When BaZrN2O8 (P-3m1) is calculated with r²SCAN, the enthalpy of formation is -1.37 eV per atom.

We ran r²SCAN on InAl4SbAs4 (R3m) (+1% biaxial strain in the (11-20) plane, other dimensions held) and found that its energy difference ΔE with respect to the unstrained lattice is 2.518 meV/atom and its average in-plane stress (tensile positive) is 1.566 GPa.

We ran PBEsol on Ba3Mg2Cu2As4 (P-3m1) (remark: without LO-TO splitting) and found that its highest Γ-point phonon frequency is 281 1/cm.

We ran HSE06 on Co3NiCu8 (P-3m1) and found that its enthalpy of formation is 0.01 eV per atom.

When Mg2YSi2 (P4/mmm) ((001) biaxial strain, ε = +1.6%) is calculated with mBEEF, the V/N is 20.5 A^3/atom.

We ran PBEsol on InAl5N4As2 (R3) and found that its Debye temperature from elastic constants is 434.0 K.

When GaAl4Sb2As3 (R3m) is calculated with evGW@r²SCAN, the computed bandgap energy is 1.18 eV.

When SrZn2In (F-43m) is calculated with HSE06, the enthalpy of formation is -0.09 eV per atom.

We ran HSE06 on Hf2Rh (I4/mcm) and found that its density of states within about 0.2 eV of the Fermi energy is 0.883 states/eV per atom.

We ran r²SCAN on Sr2CaAu (P4mm) and found that its V/N is 37.3 A^3/atom.

We ran PBEsol on CaH4O2Br2 (C2/m) and found that its enthalpy of formation is -1.49 eV per atom.

When Rb2ZnO2 (I4/mmm) is calculated with DD-r²SCANH, the computed bandgap energy is 5.01 eV.

We ran SCAN on Sc4Pt4Bi3Sb (P-43m) (remark: doubtful: it includes the strain energy of another functional's geometry) and found that its enthalpy of formation is -1.25 eV per atom.

In the lab, PtAl (P213) shows a band gap of 0 eV (a metal, no gap). We ran WC on B2 PtAl (Pm-3m) and found that its computed bandgap energy is 0.00 eV.

When In2ScAlAs4 (R3m) is calculated with LDA (remark: doubtful: it includes the strain energy of another functional's geometry), the enthalpy of formation is -0.41 eV per atom.

When MgZr4Cu (P4/mmm) is calculated with r²SCAN, the a-axis lattice constant is 3.169 Å, the unit-cell parameter c is 12.71 Å, the calculated density is 5.890 g cm⁻³ and the mean distance to the closest neighbouring atom is 2.993 Å.

We ran PBEsol on Ta2VC (P6_3/mmc) (lattice parameters set to Ta2AlC values) and found that its density of states within about 0.2 eV of the Fermi energy is 1.075 states/eV per atom, its spin polarisation near the Fermi level is -1.16 % and its maximum local spin moment is 0.652 μ_B.

We ran r²SCAN on BaSrHf2O6 (R3) (sheared by +2.25% between the [0001] and [11-20] axes) and found that its low-frequency dielectric constant is 13.2.

When Na2Li2TiO4 (C2/m) (lattice parameters set to Na2Li2HfO4 values) is calculated with PBEsol, the lowest ω_opt(Γ) (< 0 if imaginary) is -233.9 1/cm, the mean electronic dielectric constant ε_∞ is 3.711 and the direction-averaged n(0) is 1.927.

We ran RPA@r²SCAN on RbSnAs (R3m) and found that its enthalpy of formation is -0.45 eV per atom.

When InGaAl2N4 (R-3m) ((0001) biaxial strain, ε = +2%) is calculated with HSE06, the computed bandgap energy is 3.04 eV.

When La2RhSe (R-3m) is calculated with HSE06, the V/N is 27.6 A^3/atom.

We ran rMS-RPBEl on MoN2F4 (P-1) (-0.8% uniaxial strain along [100]) and found that its maximum local spin moment is 1.741 μ_B.

When CoNiW2P4 (P-3m1) is calculated with PBEsol, the density of states within about 0.2 eV of the Fermi energy is 0.316 states/eV per atom.